GGA-PBE predicts that Ta3Ge2Si (P-3m1) has an electronic density of states near the Fermi level (within about 0.2 eV) of 0.653 states/eV per atom.
MACE-MPA-0 (machine-learned potential) predicts that MnLaPS (P4/nmm) (remark: doubtful: it relaxed to a cell whose proportions differ from the given one's by over 8%) has a softest optical mode frequency at q = 0 (negative if unstable) of 79.29 1/cm.
LDA predicts that ZnO (P4_2/mnm) has an average volume per atom of 12.0 Å3/atom. As measured, ZnO (P63mc) has a volume of 11.90 Å³/atom (293 K, diffraction).
GGA-PBEsol gives Sn3GeO8 (C2/m) (+3% biaxial strain in the (001) plane) a lattice parameter a of 9.591 angstrom, a unit cell dimension b of 6.466 angstrom, a lattice constant c of 4.538 angstrom, a density of 6.571 g/cm³, a mean distance to the closest neighbouring atom of 1.985 angstrom and a d_min(Ge–first shell) of 1.935 angstrom.
RPBE gives hexagonal close-packed Ru (-2.4% (10-10) biaxial strain) an electronic density of states near the Fermi level (within about 0.2 eV) of 0.789 states/eV per atom and an average electron speed at the Fermi level of 6.846 10⁵ m/s.
r²SCAN gives rocksalt SnSe (Fm-3m) a density of 6.019 g/cm³, a mean distance to the closest neighbouring atom of 3.010 angstrom, a lattice parameter a of 6.020 angstrom and a mean distance between the tin site and the 6 closest atoms of 3.010 angstrom. Measurements on SnSe (Fm-3m) find a = 6.023 Å (NaCl type). Measurements on SnSe (orthorhombic distorted rock salt, Pnma) find a density of 6.18 g/cm³ (300 K).
GGA-PBEsol gives TmLi2In (Fm-3m) (on the lattice of TmAu2In) an electronic density of states near the Fermi level (within about 0.2 eV) of 2.496 states/eV per atom, an average electron speed at the Fermi level of 0.914 10⁵ m/s, a spin polarisation near the Fermi level of -84.68 %, a Voigt–Reuss–Hill shear modulus of 24.39 GPa, a modulus of elasticity (Hill average) of 58.90 GPa and a C11 of 54.26 GPa.
r²SCAN predicts that Sn2BiNaO6 (P4mm) (under 1.5 GPa) has an electron effective mass of 0.30 m0.
GGA-PBE gives cubic RuCaO3 (remark: not the ground state) an electronic density of states near the Fermi level (within about 0.2 eV) of 0.386 states/eV per atom, a spin polarisation near the Fermi level of -12.08 % and a highest spin moment of any atom of 1.089 μ_B.
GFN1-xTB (tight binding) gives Co2NiSi6 (I4/mmm) (+0.8% biaxial strain in the (110) plane) an elastic strain energy of 0.788 meV atom⁻¹ and a ⟨σ_∥⟩ (tension positive) of 1.068 GPa.
GGA-PBE predicts that Pd2SeS3 (Pc) (+1.6% biaxial strain in the (001) plane) has a calculated VBM–CBM gap of 0.00 eV.
PET-OMat-S+D3(BJ) (machine-learned potential) predicts that trigonal Te (remark: without LO-TO splitting) has a highest phonon wavenumber at q = 0 (without LO–TO splitting) of 136 1/cm. When Te (P3121) is measured, the highest zone-centre phonon is 140 cm⁻¹ (trigonal, 300 K, Raman scattering).
revTPSS gives FeBiO3 (R3c) (+1% (0001) biaxial strain) (remark: not the ground state) a magnetic moment per atom of 0.67 μB per atom. As measured, FeBiO3 (perovskite) has a saturation moment per atom of 0.01 μB (in a saturating field, 5 K, weak ferromagnetism of canted antiferromagnet, epitaxial film, SQUID magnetometry).
r²SCAN+D3(BJ) gives GaTlSeTe (R3m) a density of 6.632 g/cm³, a mean distance to the closest neighbouring atom of 2.641 angstrom, a lattice parameter a of 4.063 angstrom, a lattice constant c of 25.26 angstrom and a mean distance between the thallium site and the 4 closest atoms of 2.787 angstrom.
PBE+D3(BJ) predicts that Al2SeS (P-6m2) has a calculated VBM–CBM gap of 1.21 eV.
r²SCAN predicts that MoFeNi2 (P4/mmm) (remark: doubtful) has an average electron speed at the Fermi level of 3.559 10⁵ m/s and a spin polarisation near the Fermi level of -17.49 %.
LDA predicts that 2H-Ge (+1.2% (0001) biaxial strain) has an elastic strain energy of 3.455 meV atom⁻¹ and a ⟨σ_∥⟩ (tension positive) of 2.087 GPa.
PET-MAD-S 1.6 (machine-learned potential) gives MoSnO4F2 (Pmmm) an average volume per atom of 15.1 Å3/atom.
GGA-PBE predicts that ZrSi2O6 (C222) (+1.5% (010) biaxial strain) has a lattice parameter a of 5.290 angstrom, a unit cell dimension b of 9.787 angstrom, a lattice constant c of 6.131 angstrom, a density of 2.546 g/cm³, a mean distance to the closest neighbouring atom of 1.672 angstrom and a d_min(O–first shell) of 1.635 angstrom.
GFN1-xTB (tight binding) predicts that ordered In0.5Ga0.5N (P3m1) (-2% (0001) biaxial strain) has an average volume per atom of 14.6 Å3/atom.
GGA-PBE gives ordered Mg0.5Cd0.5Se (P6_3mc) (remark: without LO-TO splitting) a highest phonon wavenumber at q = 0 (without LO–TO splitting) of 302 1/cm.
PBE+D3(BJ) predicts that Mn2Sb2Te5 (P-3m1) (+1.5% uniaxial strain along [11-20], other dimensions held) has a mean distance to the closest neighbouring atom of 2.899 angstrom, a d_min(Te–first shell) of 2.839 angstrom and a largest Te–ligand distance in the first coordination shell of 3.178 angstrom.
PET-OMat-S (machine-learned potential) gives wurtzite AlN (P63mc) a Voigt–Reuss–Hill shear modulus of 123.1 GPa, a modulus of elasticity (Hill average) of 303.6 GPa, a C11 of 375.5 GPa, a C12 of 124.6 GPa, a C13 of 85.71 GPa and a C33 of 363.3 GPa. As measured, it has a shear modulus of 130 GPa, a Young's modulus of 310 GPa (hexagonal), a C11 of 419 GPa (wurtzite, ultrasonics), a C12 of 149 GPa, a C13 of 101 GPa (wurtzite) and a C33 of 395 GPa (hexagonal, single crystal, 298 K).
PET-OMAD-S (machine-learned potential) gives SnPb4SeTe4 (R3m) an average volume per atom of 31.9 Å3/atom.